Crystal & Space group & Case & Theory & Remark & Result & experimental value \\
\hline
HfZr2Ni4Ge4 & Immm & +1% uniaxial strain along [100], other dimensions held & r²SCAN & - & avg. NN distance r_NN 2.497 Å; shortest Hf nearest-neighbour distance 2.750 Å; longest center-to-vertex distance in the Hf coordination polyhedron 2.763 Å & - \\
WN & Pnma & - & r²SCAN & - & bulk modulus B 372 GPa & WN (P-6m2): bulk modulus 342 GPa (powder, hydrostatic volume compression) \\
W₂Ru₅Al & Amm2 & on the lattice of W2Ru5Co & r²SCAN+rVV10 & - & electronic density of states near the Fermi level (within about 0.2 eV) 0.770 states/eV per atom & - \\
SnMo₃Se₂Te₆ & P3m1 & - & LDA & doubtful: it includes the strain energy of another functional's geometry & formation enthalpy -0.25 eV per atom & - \\